First-principles data

| formula | space group | functional | atomic volume [A^3/atom] | measured |
|---|---|---|---|---|
| ThCr2Si2-type SrCo2P2 | I4/mmm | r²SCAN+rVV10 | 16 | volume = 16.71 Å³/atom (diffraction) |
| Ni2Mo3O8 | P63mc | HSE06 | 11 | - |
| La4Sn2O | I4/mmm | r2SCAN | 30 | - |
| Ti5In2O2 | Imma | PBEsol | 15 | - |